First-principles data

According to PBEsol against the same mixture, monoclinic (S4)(PF6)2 in C2/m, No. 12 (compare: mixture) has a ΔE vs. competing-phase mixture (PBEsol) of -7 meV per atom.
At the r2SCAN+U+rVV10 level, orthorhombic Ag7V2O2Br9 in Immm, No. 71 shows a mean atomic volume of 21.8 A^3/atom.
At the r2SCAN level, cubic copper scandium oxide (Cu6ScO8) in Fm-3m, No. 225 shows a calculated VBM–CBM gap of 0.00 eV.
According to PBEsol with Hubbard-I f levels, orthorhombic uranium nickel silicide (U2Ni3Si6) in Cmmm, No. 65 has a calculated band gap in the Hubbard-I approximation (zero or set by a 4f level) of 0.0 eV.
At the r2SCAN level, Na2Pt3S4 in Fmmm shows a mean atomic volume of 21.1 A^3/atom.
At the r2SCAN+U+rVV10 level, NaFeCl4 in P21/c shows a max. atomic moment of 4.01 μB, a magnetization of 0.00 T and an energy by which FM order is favored over the best competing order of -75 meV per magnetic atom.
According to PBE, orthorhombic tantalum iridium boride (Ta3IrB6) in Amm2, No. 38 has a ρ_calc of 13.43 g/cc, an E_coh of 7.50 eV/atom and a density of states at the Fermi energy of 0.24 per eV per atom.
According to HSE06+D3, tetragonal CsWOF5 in I4mm, No. 107 has a ΔH_f of -2.74 eV/atom.
At the r2SCAN level, triclinic barium platinum fluoride (Ba3Pt3F16) in P-1, No. 2 shows a ΔH_f of -2.68 eV/atom.
According to r2SCAN, cubic copper magnesium oxide (Cu2MgO4) in Fd-3m, No. 227 has a calculated E_g^dir of 1.41 eV.
According to r2SCAN+U, rhombohedral strontium mercury oxide (SrHgO2) in R-3m, No. 166 has a ΔH_f of -1.92 eV/atom.
According to r2SCAN, triclinic iron cobalt silicide (Fe3Co5Si6) in P-1, No. 2 has a max. atomic moment of 2.98 μB, a magnetization of 0.71 T, a magnitude of the spin polarisation P at the Fermi energy of 97 % and an energy by which FM order is favored over the best competing order of 48.1 meV per magnetic atom.
At the PBE force theorem, mean field level, KTl2PdCl5 in P4/mmm (transition: Néel) shows a Néel point from molecular-field theory with force-theorem exchange constants of 152 K.
According to r2SCAN, chalcopyrite CuGaS2 has a mean atomic volume of 18.6 A^3/atom. Experiment gives it a volume of 18.75 Å³/atom (diffraction).
According to r2SCAN+rVV10, trigonal silver technetium chloride (Ag2TcCl6) in P-31m, No. 162 has a ΔH_f of -0.89 eV/atom.
According to r2SCAN+rVV10, tetragonal H2O2 in P41212, No. 92 has a ρ_calc of 1.94 g/cc, a decomposition energy (negative if stable) of 255 meV per atom and an E_coh of 3.15 eV/atom. Measurements on H2O2 (P41212) find a density of 1.6434 g/cm³ (solid, 268.7 K) and a cohesive energy of 2.9044 eV per atom (tetragonal, 0 K).